Computed values

Task: estimate the HSE06 result for neutral Vac_As (site 2 of 7) in In2Ga2Al3As7 in Cm (cell size N_atoms = 56).
Answer: computed largest energy gap near the Fermi level 0.212 eV and computed ε(lowest unoccupied) − ε(highest occupied) 0.000 eV

Task: estimate the HISS result for La4Ti3O12 in R-3.
Answer: computed largest energy gap near the Fermi level 5.310 eV and computed ε(lowest unoccupied) − ε(highest occupied) 5.310 eV
As measured, it has a band gap of 3.95 eV (powder, diffuse reflectance onset).

Task: estimate the r2SCAN result for a film, in (111) orientation, of PdIn2 (roughly 7 angstroms thick) (remark: doubtful).
Answer: mean density of states in a window of roughly ±0.2 eV centred on EF 0.522 states/eV per atom

Task: estimate the PET-OMAD-S (machine-learned potential) result for La2ScAg in P4mm.
Answer: arithmetic mean of the Voigt and Reuss shear moduli 9.74 GPa, Young's modulus (Voigt–Reuss–Hill average) 26.98 GPa, C11 52.04 GPa, C12 30.68 GPa, C13 33.86 GPa and C33 52.60 GPa

Q: What does PET-OMat-S (machine-learned potential) give for La2Ni2Ga in Cmmm?
A: The volume per atom is 21.7 Å^3/atom.

Task: estimate the rMS-RPBEl result for neutral Vac_Al in Ga3AlN2As2 in Pm (cell size N_atoms = 32).
Answer: mean density of states in a window of roughly ±0.4 eV centred on EF 0.141 states/eV per atom

Task: estimate the HSE06 result for Zr4Fe2Pt2SbAs3 in C2.
Answer: formation energy from the elements -0.78 eV per atom

Q: What does MS-B86bl give for Gd2Tl in P6_3/mmc?
A: The mean density of states in a window of roughly ±0.2 eV centred on EF is 0.869 states/eV per atom, the spin polarization ratio near the Fermi energy is 32.30 % and the highest spin moment of any atom is 7.166 μB.